First-principles data

TiSiC2 (P3m1, trigonal) by MACE-MPA-0 (machine-learned potential) -> bulk modulus K 162 GPa
Ta3Mn3Al2 (R3m) by PET-OMat-S (machine-learned potential) -> bulk modulus K 159 GPa
InGaAlSb3 (P3m1) by PET-MAD-S 1.6 (machine-learned potential) -> bulk modulus K 47 GPa
SnZn2GeO6 (R3, rhombohedral) by rigid-ion Morse (force field) -> bulk modulus K 165 GPa
NiTi2HfSi4 (Pm, monoclinic) by PET-OMat-S (machine-learned potential) -> bulk modulus K 145 GPa
δ′-NbN, started as NiAs type by DFT-PBE -> bulk modulus K 306 GPa; vs experiment: NbN (hexagonal epsilon-NbN, P63/mmc): bulk modulus = 360 GPa (powder, synchrotron XRD in diamond-anvil cell)
B1 VC by DFT-r2SCAN -> bulk modulus K 322 GPa
KScRu2O6 (P4/mmm) by MACE-MPA-0 (machine-learned potential) -> bulk modulus K 187 GPa